Q: What does DFT-PBEsol give for CoNi2Al2 (R-3m, No. 166)?
A: The density of states N(E) averaged over approximately E_F ± 0.2 eV is 0.815 states/eV per atom, the spin polarisation of the electronic states near the Fermi level is 4.19 %, the Hill-averaged shear modulus G_H is 73.74 GPa, the Hill-averaged Young's modulus is 192.5 GPa, the C11 is 265.3 GPa and the C12 is 92.13 GPa.

Task: estimate the GW (G0W0 from r²SCAN) result for a ScAl5N6(10-10) slab (P31m, No. 157) (film 9.6 angstroms in thickness).
Answer: computed band-gap energy 4.94 eV

Task: estimate the DFT-HSE06 result for a V2Pt3(110) slab (I4/mmm, No. 139) (film 3.8 angstroms in thickness) (remark: doubtful: it includes the strain energy of another functional's geometry).
Answer: γ_surf 2.61 J m⁻²

Q: What does DFT-HSE06 give for TiMnRh2 (P4/mmm, No. 123) (remark: doubtful: it includes the strain energy of another functional's geometry)?
A: The formation enthalpy is -0.92 eV per atom.

Task: estimate the DFT-PBEsol result for alpha-cristobalite SiO2 (P41212).
Answer: median ħω of optical transitions 12.86 eV

Task: estimate the rVV10 result for Cl substituting for Te (site 1 of 3) in NbW3S5Te3 (P3m1, No. 156) (substituted fraction x = 1/12) (remark: doubtful: the cells may differ in a second way, such as a distortion that only some of them made, so their differences needn't come from the stated change).
Answer: density of states N(E) averaged over approximately E_F ± 0.4 eV 0.326 states/eV per atom

Task: estimate the DFT-HSE06 result for S substituting for O (next to 1 Mo) in La6MoO12 (R-3, No. 148) (doped with 8.33% sulfur).
Answer: computed largest E_g near the Fermi energy 3.133 eV and computed energy separation between the highest filled and lowest empty states 3.133 eV

Q: What does HSE03+SOC give for a GaAl3N3As(11-20) slab (P3m1, No. 156) (film 8.2 angstroms in thickness)?
A: The ionisation energy is 4.43 eV.

Q: What does DFT-r2SCAN give for a TiNb2C2(110) slab (C2/c, No. 15) (film 4.4 angstroms in thickness)?
A: The γ_surf is 2.98 J m⁻².

Q: What does TASK give for a MgAlB4(11-20) slab (P6/mmm, No. 191) (film 9.1 angstroms in thickness)?
A: The density of states N(E) averaged over approximately E_F ± 0.2 eV is 0.173 states/eV per atom.

Q: What does r²SCAN+D3(BJ)-ATM give for a neutral Al vacancy defect (site 2 of 2) in Ga4Al3P7 (Imm2, No. 44) (supercell of 28 atoms) (remark: doubtful: the moment doesn't fit the electron count, so bands are partly filled on this k-mesh)?
A: The total spin moment m_s of the cell is 2 μ_B and the maximum spin magnetic moment on a single atom is 0.373 μ_B.

Q: What does DFT-PBEsol give for Ba2ZnAsSb (P21/m)?
A: The V/N is 33.7 Å^3/atom.

Q: What does HSE03 give for a CoGa2Al6(10-10) slab (P-62m, No. 189) (film 17.8 angstroms in thickness)?
A: The computed band-gap energy is 0.00 eV.

Task: estimate the optPBE-vdW result for a ThNCl(100) slab (P4/nmm, No. 129) (film 12.1 angstroms in thickness).
Answer: computed band-gap energy 2.46 eV
Experiment gives bulk ThNCl (P4/nmm) a band gap of 3.79 eV (UV-vis diffuse reflectance).

Task: estimate the r²SCAN+rVV10 result for a neutral Mg interstitial in Mg2Cd3Zn3O8 (Pm) (32-atom cell).
Answer: computed largest E_g near the Fermi energy 0.826 eV and computed energy separation between the highest filled and lowest empty states 0.826 eV

Task: estimate the DFT-PBEsol result for a CoPt4Ni4(100) slab (I4/mmm, No. 139) (film 4.0 angstroms in thickness).
Answer: net spin moment 0.84 μ_B/atom